First-principles data

Formula; Space group; Case; Method; Remark; Theoretical band gap [eV]; experiment
TiHfO4; P21/m; -; DFT (PBE); -; 3.57; TiHfO4 (orthorhombic, Pbcn): optical gap 3.42 eV (film, annealed, indirect allowed transition, XPS Hf:Ti 0.38:0.62, optical absorption)
AlScN2; P4/mmm; -; DFT (LDA); -; 0.59; -
NiPtRu2(11-20) surface; P3m1; 8.1 Å slab; DFT (LDA); -; 0.00; -
6H-CdI2; P-3m1; -; HSE06+D3(BJ); -; 3.12; CdI2 (phase not stated): band gap 3.48 eV
Sn2ZnMg3Si2N8; C2; -; HSE06@PBE; -; 3.03; -
TiNiCuZn; P4mm; (110) surface, 8.6 Å film; DFT (PBE); -; 0.00; -
InS; -; 2D sheet; hybrid DFT (HSE06); -; 2.79; -
SnNi(010) surface; Pnma; 9.5 Å slab; DFT (PBEsol); -; 0.00; -
ZnHg2Cd2S5(100) surface; Imm2; 6.1 Å slab; rSCAN; -; 1.55; -
HgP4(010) surface; P21/c; 15.6 Å slab; PBE0@PBE; -; 1.75; -
Ga3In3S2Se4; Cm; 2D sheet, 1 ML; PBEsol+D3(BJ); -; 1.72; -
SnGeN2(010) surface; Ima2; 3.9 Å slab; hybrid DFT (HSE06); -; 1.78; -
Janus SnSSe; P3m1; 2D sheet, thickness of 3 layers; HSE06@PBE; -; 1.28; SnSSe (alloy, P-3m1): band gap 1.59 eV (nanostructure, diffuse reflectance)
rock-salt RbBr; Fm-3m; -; PBE0@PBE; -; 6.26; band gap 7.4 eV (rocksalt)
GaAl3N4; P63mc; -; HSE06@PBE; -; 4.70; Al0.75Ga0.25N (alloy, wurtzite, P63mc): band gap 5.25 eV (film, 300 K, deep-UV photoluminescence)
ZrHfSi2O8; Imm2; -; hybrid DFT (HSE06); -; 4.82; -
hübnerite (WMnO4); -; -; PBE+U; -; 1.44; -
B2PN; P-4m2; -; GW (G₀W₀@PBE); -; 1.27; -
Pb3SSe2(001) surface; Immm; 19.6 Å slab; HSE06@PBE; doubtful: the step to a band edge, which was taken from another method's bands, may not hold here; 0.75; -
Cd2CaSb2; P-3m1; -; HSE06@PBE; doubtful: the step to a band edge, which was taken from another method's bands, may not hold here; 0.57; -
Cd5S3Se2(11-20) surface; R-3m; 4.0 Å slab; r2SCAN+D4; -; 1.39; -
alpha-MoTe2; -; 2D sheet, 1 ML; PBE0@PBE; -; 2.34; MoTe2 (P63/mmc): optical gap 1.1 eV (monolayer, direct)
MoCr; Pm-3m; -; DFT (PBE); doubtful; 0.00; -
As2S3; P21/c; -; HSE06@PBE; -; 2.35; band gap 2.5 eV (monoclinic)